Calculated properties

Compound; Symmetry; System; Theory; Remark; Result; observed
ordered PtS0.75Se1.25; -; indium-for-platinum substitution (InPt) (site 3 of 4) in a sheet, on 1 of 12 sublattice sites; r2SCAN meta-GGA; doubtful; work function 5.83 eV; -
RuCo2Ni2Al5; Cm; zinc-for-cobalt substitution (ZnCo) (14-fold site), on 1 of 6 sublattice sites; HSE06 hybrid DFT; -; "electronic density of states near the Fermi level (within about 0.4 eV) 0.197 states/eV per atom; spin polarization near the Fermi level 17.50 %; total spin magnetic moment of the cell 6.338 Bohr magnetons; largest on-site spin moment 1.516 Bohr magnetons"; -
Hf3SiO8; P-43m; neutral oxygen vacancy (VO) (3-fold site), 48-atom supercell, referenced to the pure elements; HSE06 hybrid DFT; doubtful; defect formation enthalpy ΔH_f 6.33 eV; -
ordered Sc3Hf0.5Zr0.5; Pmm2; -; r2SCAN+rVV10; doubtful: it includes the strain energy of another functional's geometry; formation energy 0.02 eV atom⁻¹; -
orthorhombic inverse perovskite Sr3SiO; -; tin-for-silicon substitution (SnSi), on 1 of 8 sublattice sites; r2SCAN meta-GGA; -; substitution energy -0.88 eV; -
ordered Mg0.25Zn0.75O(1 0 0) surface; I4/mmm; 6.4 Å thick film; r2SCAN+D4; -; EA 3.26 eV; -
CaLaCuSe2Te; Cmcm; magnesium-for-copper substitution (MgCu), on 1 of 6 sublattice sites; r2SCAN+rVV10; -; "calculated widest DOS gap near the Fermi level E_F 1.201 eV; calculated E_gap (HOMO-LUMO) 0.000 eV"; -
AuGaTe2; Ibam; nanosheet, 2 layers thick; TASK; -; EA 4.07 eV; -
chalcopyrite silver indium ditelluride; -; hafnium-for-silver substitution (HfAg), on 1 of 10 sublattice sites; MACE-MPA-0 (machine-learned potential); -; substitution energy 0.65 eV; -
In6Al2N5P3; Cm; neutral indium vacancy (VIn) (site 6 of 6), cell size N_atoms = 32; HISS; -; electronic density of states near the Fermi level (within about 0.4 eV) 0.263 states/eV per atom; -
A15 Nb3Si; Pm-3n; manganese-for-silicon substitution (MnSi), with 12.5% manganese; HSE06 hybrid DFT; -; electronic density of states near the Fermi level (within about 0.4 eV) 0.758 states/eV per atom; -
La2IrAu3Al4; C222; gallium-for-gold substitution (GaAu) (4-fold site), on 1 of 9 sublattice sites; SOGGA; doubtful: the average over energy may be far from the value at the Fermi level itself, and can even change the other way; electronic density of states near the Fermi level (within about 0.4 eV) 0.563 states/eV per atom; -
HfVGe; P4/nmm; -; HSE06 hybrid DFT; -; calculated E_g 0.00 eV; -
Cs2SrCdAs2; P-4m2; neutral arsenic antisite on the cadmium site (AsCd), cell size N_atoms = 48; r2SCAN meta-GGA; -; "total spin magnetic moment of the cell 1 Bohr magnetons; largest on-site spin moment 0.230 Bohr magnetons"; -
TaPd2(0 1 0) surface; Immm; 7.7 Å thick film; DFT (PBEsol); -; calculated E_g 0.00 eV; -
Na2PdH4(1 0 0) surface; I4/mmm; 13.1 Å thick film; r2SCAN meta-GGA; -; EA 3.36 eV; -
Ba2Ag; P31m; -; DFT-LDA; -; electronic density of states near the Fermi level (within about 0.4 eV) 1.072 states/eV per atom; -
PtGaSi; F-43m; Pb substituting for Si, 1 in 8; AM05; doubtful: it includes the strain energy of another functional's geometry; substitution energy 1.36 eV; -
HfTi2Pt2NiAl3; Amm2; -; BLYP; doubtful: the cell and its end members may not have kept one structure; mixing energy relative to Hf3Pt2NiAl3 and Ti3Pt2NiAl3 in the P-62m structure 6.658 meV atom⁻¹; -
V5GaB2; I4/mcm; neutral V vacancy (14-fold site), 32-atom cell, from the pure elements; r2SCAN+SOC; doubtful: it includes the strain energy of another functional's geometry; defect formation enthalpy ΔH_f 3.23 eV; -
MgAg3In3; -; (0001) slab, ~11 Å thick, indexed on the ordered crystal's axes, outermost In replaced by Tl; DFT (PBEsol); doubtful; work function 3.95 eV; -
ZnCN2; C2; Ca substituting for Zn, 1 in 8; HSE06 hybrid DFT; -; "calculated widest DOS gap near the Fermi level E_F 4.750 eV; calculated E_gap (HOMO-LUMO) 4.750 eV"; undoped ZnCN2 (I-42d): band gap = 4.32 eV (indirect gap)
MgY2AlN; P4/mmm; carbon-for-nitrogen substitution (CN), on 1 of 8 sublattice sites; r2SCAN meta-GGA; -; electronic density of states near the Fermi level (within about 0.4 eV) 0.239 states/eV per atom; -
BaN3Cl; P21/m; neutral nitrogen vacancy (VN) (2-fold site), cell size N_atoms = 30; HLE16; -; total spin magnetic moment of the cell 1.007 Bohr magnetons; -
Zr3O(10-10) surface; R-3c; 6.5 Å thick film; r2SCAN+rVV10; -; electronic density of states near the Fermi level (within about 0.2 eV) 0.660 states/eV per atom; -
CaGa4O7; C2/c; tantalum-for-calcium substitution (TaCa), on 1 of 4 sublattice sites; HSE06 hybrid DFT; doubtful: the moment doesn't fit the electron count, so bands are partly filled on this k-mesh; "calculated widest DOS gap near the Fermi level E_F 3.977 eV; calculated E_gap (HOMO-LUMO) 0.000 eV; total spin magnetic moment of the cell 2.25 Bohr magnetons; largest on-site spin moment 1.481 Bohr magnetons"; -
MgIn2Se2Te2; C2; -; PET-OMat-S (machine-learned potential); -; formation energy -0.62 eV atom⁻¹; -
AuO; P21/c; -; HSE06 hybrid DFT; -; calculated E_g 0.95 eV; -
AgInS2; R3m; neutral In vacancy, 28-atom cell, from the pure elements; DFT (PBEsol); -; defect formation enthalpy ΔH_f 3.46 eV; -
chalcopyrite-type CuPN2; -; molybdenum-for-phosphorus substitution (MoP), with 10% molybdenum; HLE17; -; total spin magnetic moment of the cell 1.009 Bohr magnetons; -
Ag2CdSiSSe3(0 1 0) surface; Cm; 4.1 Å thick film; DFT-LDA; -; EA 3.87 eV; -
RuRhPt2Al4; P4mm; gold-for-ruthenium substitution (AuRu), on 1 of 4 sublattice sites; r2SCAN meta-GGA; -; substitution energy 1.55 eV; -